DFT results

crystal, symmetry, case, method, remark, result, experiment
C7BrF4N, Pna21, at 2 GPa, revM11, -, calculated band gap E_g 9.18 eV, -
RbCl2, I4/mmm, -1.5% biaxial strain in the (110) plane, r²SCAN+D3(BJ), -, electron effective mass m* 1.41 m_0, -
Co2CuAl4, R-3m, -, DFT-PBEsol, -, density of electronic states g(E) within roughly 0.2 eV on either side of the Fermi level 0.349 states/eV per atom, -
Fe4Ni2InGa, P-4m2, on the lattice of Fe4Ni2AlGa, DFT-r2SCAN, -, density of electronic states g(E) within roughly 0.2 eV on either side of the Fermi level 0.466 states/eV per atom; spin polarization P close to the Fermi level -20.09 %; largest local magnetic moment (spin contribution) 2.854 Bohr magnetons, -
V4CuNi3, Fmm2, -0.75% biaxial strain in the (001) plane, DFT-PBEsol, -, density of electronic states g(E) within roughly 0.2 eV on either side of the Fermi level 1.100 states/eV per atom; ΔE vs. the undeformed cell 1.616 meV/atom; mean in-plane stress σ_∥ (positive = tensile) -2.909 GPa, -
HfTiZr2O2, P1, -, mBEEF, -, density of electronic states g(E) within roughly 0.4 eV on either side of the Fermi level 0.323 states/eV per atom, -
SrCo3, R-3m, -, DFT (LDA), -, magnetic moment per atom 0.96 μB/atom, -
Ti5Ta, P-62m, +2.4% uniaxial strain along [0001], DFT-r2SCAN, -, length of lattice vector a 5.043 angstrom; cell parameter along the c axis 4.812 angstrom; density 6.585 g/cm3; avg. NN distance r_NN 2.899 angstrom; shortest Ta–neighbor distance in the first coordination shell 2.911 angstrom; distance from Ta to its farthest first-shell neighbor 2.927 angstrom, -
PbGeSi3, Imm2, -, PET-OMat-S (machine-learned potential), -, bulk modulus K 59 GPa, -
ordered Mg0.25Zn0.75O, Pmc2_1, -, DFT-r2SCAN, -, electron effective mass m* 0.25 m_0, -
ZrW2NbC4, C2/m, +2.4% biaxial strain in the (001) plane, LAK, -, density of electronic states g(E) within roughly 0.2 eV on either side of the Fermi level 0.274 states/eV per atom, -
sulfur dioxide (SO2), P2_1, at 0.5 GPa, HSE06+D3, -, atomic volume 18.2 Å³ per atom, "SO2 (Aea2) at ambient pressure: volume 18.45 Å³/atom (143 K, diffraction)"
zirconia (ZrO2), P4_2/nmc, +0.75% shear strain between [001] and [110], GLLB-SC, -, electron effective mass m* 1.03 m_0, -
Hf2Zr4CoSn2, Amm2, -, DFT-HSE06, -, calculated band gap E_g 0.00 eV, -
Hf3GeN, Cmcm, -, PET-MAD-S 1.6 (machine-learned potential), -, Hill shear modulus 108.7 GPa; E_Hill 264.3 GPa; VRH Poisson's ratio 0.216; longitudinal wave velocity of the polycrystalline aggregate 4.834 km s⁻¹; polycrystalline transverse sound velocity 2.909 km s⁻¹; elastic Debye temperature θ_D 379.4 K, -
In2AlN2Sb, P-3m1, -, SCAN, -, density of electronic states g(E) within roughly 0.2 eV on either side of the Fermi level 0.160 states/eV per atom, -
chalcopyrite copper aluminum disulfide, -, +2% biaxial strain in the (110) plane, DD-PBE0, -, E_onset (α = 10 μm⁻¹) 3.925 eV; reflectivity at 589 nm 18.28 %; index of refraction at 589 nm 2.494; extinction coefficient at 589 nm 0.000; index of refraction at 193 nm 2.400; extinction coefficient at 193 nm 0.880, "unstrained CuAlS2 (chalcopyrite, I-42d): refractive index 2.4"
Ni2Al3, I4/mmm, "+2.4% uniaxial strain along [100], other dimensions held", DFT-r2SCAN, -, density of electronic states g(E) within roughly 0.2 eV on either side of the Fermi level 0.254 states/eV per atom; ΔE vs. the undeformed cell 3.995 meV/atom; stress along the uniaxial loading direction (positive for tension) 4.286 GPa, -
anticotunnite magnesium germanide, -, +1.6% biaxial strain in the (001) plane, DFT-r2SCAN, -, length of lattice vector a 7.158 angstrom; lattice constant b 4.273 angstrom; cell parameter along the c axis 7.977 angstrom; density 3.301 g/cm3; avg. NN distance r_NN 2.695 angstrom; shortest Ge–neighbor distance in the first coordination shell 2.646 angstrom, "unstrained Mg2Ge (antifluorite, Fm-3m): density 3.08 g/cm³"
zinc chloride (ZnCl2), -, 2D sheet, PBEsol+U, -, softest optical mode frequency at q = 0 (negative if unstable) 128.8 cm-1, -
Rh3Ni2, R-3m, -, MACE-MPA-0 (machine-learned potential), -, atomic volume 13.1 Å³ per atom, -
Li5PTe, P4/mmm, -, DFT-r2SCAN, -, bulk modulus K 35 GPa, -
NbW4Mo5, P4/mmm, -2% uniaxial strain along [001], DFT-PBEsol, -, density of electronic states g(E) within roughly 0.2 eV on either side of the Fermi level 0.570 states/eV per atom; ΔE vs. the undeformed cell 9.295 meV/atom; stress along the uniaxial loading direction (positive for tension) -9.305 GPa, -
zincblende Si0.5Ge0.5, F-43m, -2.4% uniaxial strain along [001], DFT-HSE06, -, density 3.954 g/cm3; avg. NN distance r_NN 2.395 angstrom; shortest Si–neighbor distance in the first coordination shell 2.395 angstrom; distance from Si to its farthest first-shell neighbor 2.395 angstrom; mean strain normal to the load axis 0.663 %, -
EuPtAl2, R3m, -, DFT-PBEsol, -, atomic volume 21.5 Å³ per atom, -
lithium barium orthosilicate (Li2BaSiO4), I-42m, -, DFT-PBEsol, -, bulk modulus K 92 GPa, -
ZnIn4P4S, R3m, -, MGGAC, -, calculated band gap E_g 1.58 eV, -
C6H6IP, P21/m, at 1 GPa, r²SCAN+D3(BJ), -, atomic volume 12.0 Å³ per atom, -
WMoS3Se, -, "2D sheet, +1% uniaxial strain in its plane, at right angles to a shortest lattice vector", PET-OMat-S (machine-learned potential), -, softest optical mode frequency at q = 0 (negative if unstable) 121.2 cm-1, -
Na3BiSe4, C2/m, on the lattice of Ag3BiSe4, DFT (LDA), -, calculated band gap E_g 0.00 eV, -
ScZrCoSi2, C2/m, -, PET-OMat-S (machine-learned potential), without LO-TO splitting, highest-frequency Γ mode without LO–TO splitting 404 cm-1, -
Mg4In3Sn, P4/mmm, -, DFT-HSE06, -, calculated band gap E_g 0.00 eV, -